Computed values

orthorhombic HfZr3Mo2Si4 (space group Amm2)
functional: rMS-RPBEl
N(E) within ~0.2 eV of EF: 0.345 states/eV per atom

cubic Mg4Ta4FeRu3Ni4 (space group P-43m)
functional: PET-OMat-S (machine-learned potential)
B0: 168 GPa

perovskite KTaO3
functional: DFT-r2SCAN
Hill shear modulus: 135.3 GPa
Hill Young's modulus EH: 334.0 GPa
c11: 462.1 GPa
c12: 82.84 GPa
c44: 107.7 GPa
measured: shear modulus = 124 GPa, Young's modulus = 316 GPa, C11 = 434.4 GPa (cubic perovskite, single crystal, Brillouin scattering), C12 = 103 GPa (cubic, single crystal, 298 K), C44 = 109 GPa (at room temperature)

trigonal AlGa2N3 (space group P-3m1)
functional: DFT-HSE06
calculated bandgap: 2.8 eV
measured: AlGa2N3 (alloy, P63mc): band gap = 4.09 eV (film, photoluminescence peak)

orthorhombic MnPdP (space group Pmmn), ++−− spin pattern
functional: DFT-PBEsol
unit-cell edge length a: 3.611 angstrom
length of lattice vector b: 3.616 angstrom
c-axis length: 5.875 angstrom
calculated density: 8.326 g/cm3
⟨dNN⟩: 2.270 angstrom

orthorhombic Ru3Rh (space group Pmm2)
functional: LAK
N(E) within ~0.2 eV of EF: 0.864 states/eV per atom
mean carrier speed at the Fermi energy: 5.232 10⁵ m/s

hexagonal GeC (space group P63/mmc), -1.2% uniaxial deformation along [0001]
functional: HSEsol
calculated minimum direct band gap: 1.054 eV

monoclinic AuCuO (space group P21/m)
functional: DFT-r2SCAN
E_form: -0.3 eV/atom

tetragonal V4NbGa3 (space group I4/mmm)
functional: PET-OMat-S (machine-learned potential)
volume: 15 Å³/atom

monoclinic H2CdF4 (space group C2/m), at 5 GPa
functional: DFT-PBEsol
volume: 10 Å³/atom

Ba2BiBr (space group R-3m)
functional: GW (G₀W₀@r²SCAN)
calculated bandgap: 1.8 eV

tetragonal SrMg2Hg2 (space group I4/mmm)
functional: DFT-r2SCAN
remark: without LO-TO splitting
highest-frequency Γ mode without LO–TO splitting: 239 cm-1